Within r²SCAN, CaMgAgEu (F-43m) (remark: not the ground state) is found to have a V/N of 28.7 Å³ per atom. Be3Zn2SeTe4 (R3m) was studied in PET-MAD-S 1.6 (machine-learned potential), where its V/N equals 23.8 Å³ per atom. WIr (P4/nmm, #129) was studied in r²SCAN, where its V/N equals 15.1 Å³ per atom. Measurements on WIr (Pmma) find a volume of 14.78 Å³/atom (diffraction). Within r2SCAN+D3(BJ)-ATM, V5Ge (Cmmm) (at 10 GPa) is found to have a V/N of 12.6 Å³ per atom. Mg2Mn5STe6 (R3m, #160) was studied in r²SCAN (remark: not the ground state), where its V/N equals 31.1 Å³ per atom. Within mBEEF, ScGaAl2N4 (P3m1, #156) (uniaxial strain ε = -1% along [0001]) is found to have a V/N of 11.5 Å³ per atom. TiNbPtAl3 (Amm2) was studied in OFR2, where its V/N equals 15.4 Å³ per atom. Within PBEsol, hexagonal InGaO3 is found to have a V/N of 11.5 Å³ per atom. Measurements on it find a volume of 11.42 Å³/atom (diffraction).